DFT results

When Zn7Sn3 intermetallic (space group No. 12) is calculated with r2SCAN (remark: doubtful: it relaxed to a cell whose proportions differ from the given one's by over 8%; without LO-TO splitting), the highest zone-center phonon is 221 cm⁻¹.

When MoSi2-type Ti2Pd (-4.5% biaxial strain in the (100) plane) is calculated with MS-B86bl, the density of states within about 0.2 eV of the Fermi level is 0.775 states/eV per atom, the mean Fermi velocity is 3.578 10⁵ m/s, the energy relative to the unstrained cell is 48.72 meV/atom and the mean in-plane stress, positive in tension is -9.460 GPa.

When the barium strontium zinc oxide Ba2SrZn3O6 (space group No. 5) is calculated with r2SCAN, the density is 5.587 g/cm³, the mean distance to the nearest neighbour is 2.086 Å, the lattice constant a is 10.06 Å, the lattice constant b is 5.838 Å, the lattice constant c is 6.625 Å and the β of the conventional cell is 91.38 °.

When chalcopyrite ZnGeAs2 (space group I-42d) is calculated with PBE0, the volume is 23 Å³ per atom. As measured, it has a volume of 22.40 Å³/atom (diffraction).

We ran HSE06 on Zr2N2O (space group No. 12) and found that its calculated band gap is 2.8 eV.

When FeCuN (space group P4/nmm) (at 4 GPa) is calculated with TPSS, the magnetic moment is 0.9 μB per atom.

We ran r2SCAN on ordered In0.75Ga0.25As (space group No. 115) (on the lattice of In3GaSb4) and found that its mean distance to the nearest neighbour is 2.782 Å and its mean distance from the As site to its 4 nearest neighbours is 2.796 Å.

We ran PBEsol on the lanthanum platinum bismuth oxide LaPtBiO6 (space group No. 149) and found that its volume is 14 Å³ per atom.

When In4PAsSb2 (space group No. 25) (+1% biaxial strain in the (001) plane) is calculated with optPBE-vdW, the volume is 33 Å³ per atom.

We ran HSE06 on Rb4IBr3F4 (space group No. 38) and found that its mean distance from I to its 2 nearest neighbours is 2.466 Å.

When germanium selenide (space group No. 156) (on the lattice of GeS) is calculated with r2SCAN+rVV10, the mean distance to the nearest neighbour is 2.490 Å and the mean distance from the Se site to its 3 nearest neighbours is 2.490 Å.

We ran PET-OMAD-S (machine-learned potential) on KNaIn2IBr3 (space group Pm) and found that its shear modulus (Hill average) is 6.36 GPa, its Young's modulus (Hill average) is 16.98 GPa, its highest zone-centre vibration of the computed cell is 140.2 cm⁻¹, its energy of mixing from KNaIn2I4 and KNaIn2Br4 in the P2/m structure is 0.922 meV/atom, its Poisson's ratio (Hill average) is 0.334 and its longitudinal speed of sound in a polycrystal is 2.530 km/s.